First-principles data

According to r2SCAN meta-GGA, dicalcium manganate (Ca2MnO4) (space group I4/mmm) has a bulk modulus B0 of 160 GPa.

According to Boltzmann equation in the hybrid HSE06, MgCd2Te3 (space group Imm2) (temperature: 300) has an average κL at 300 K (HSE06, BTE) of 5.52 W/m-K, a min. principal κL (300 K, BTE, HSE06) of 5.15 W/m-K, a κph anisotropy ratio (max/min, 300 K, HSE06-BTE) of 1.14, an average phonon broadening relative to mode frequency at 300 K from the BTE with the HSE06 hybrid functional of 1.41 % and a HSE06 BTE fraction of phonon thermal conductivity arising from intermode tunneling at 300 K of 1.16 %.

At the G0W0@r2SCAN level, ZrBi2 (space group Pnnm) shows an inelastic lifetime τ of 2 eV electrons in the G0W0 approximation of 8.8 fs, a G0W0 electron inelastic mean free path at 2 eV of 1.7 nm, a G0W0 electron inelastic mean free path at 5 eV of 0.4 nm, a quasihole lifetime at 2 eV from one-shot GW of 10.4 fs and a G0W0 hole inelastic mean free path at 2 eV of 2.9 nm.

At the r2SCAN+rVV10 level, Cd2Sn2AsP3 (space group C2) shows a bulk modulus B0 of 65 GPa.

At the r2SCAN meta-GGA level, PrAsO4 (space group I41/a) (remark: 4f moments left out) shows a net spin moment of 0.00 μB per atom.

At the r2SCAN+rVV10 level, NaNbS6 (space group Cc) shows a net spin moment of 0.00 μB per atom.

At the r2SCAN+rVV10 level, a (110)-oriented surface of chalcopyrite cadmium tin arsenide shows a γ_surf of 0.68 J m-2.

At the r2SCAN meta-GGA level, the (001) surface of KBrO4 (space group Pnma) shows an ionization energy of 8.19 eV.

At the r2SCAN+U level, zinc ferrite (ZnFe2O4) (space group Imma) shows a V/N of 10.6 Å³ per atom. Experimentally, ZnFe2O4 (Fd-3m) has a volume of 10.74 Å³/atom (diffraction).

According to r2SCAN+rVV10, Cu2CdSnTe2S2 (space group C2) has a V/N of 25.0 Å³ per atom.

According to phonons at Γ and the response to a field (r2SCAN+rVV10), arsenopyrite-type RuSbTe has a static dielectric constant used in AMSET of 29.8 and an effective PO phonon energy ħω_PO of 30 meV.

According to r2SCANh, SrCaLaBiO6 (space group P2_1) has a static k value of 18.7.

According to r2SCAN meta-GGA, GeSiO4 (space group P3_121) (temperature: 300, grain: 20) has a lattice thermal conductivity along [001] at 300 K obtained by solving the BTE with r2SCAN force constants of 9.66 W/m-K.

According to r2SCAN, with PBEsol+U's ε∞, Li2MnSnSe4 (space group Pc) has a maximum longitudinal piezoelectric voltage coefficient of 75.5 mV m/N, a maximum electromechanical coupling coefficient k_t² of 0.9 %, a highest piezoelectric coupling k² for thickness-shear vibration of 1.7 % and a maximum piezoelectric energy-harvesting FOM (e31,f)²/(ε_0ε_r) of 0.5 GPa.

According to r2SCAN+U, Ca5CuO6 (space group C2/m) has a net spin moment of 0.00 μB per atom.

At the r2SCAN meta-GGA level, CaPt4Si2 (space group P4_2/mnm) shows a density ρ of 12.69 g/cc, a decomposition energy (negative if stable) of 50 meV atom⁻¹, a cohesive energy (E_coh) of 5.80 eV/atom and a D(EF) of 0.43 per eV per atom.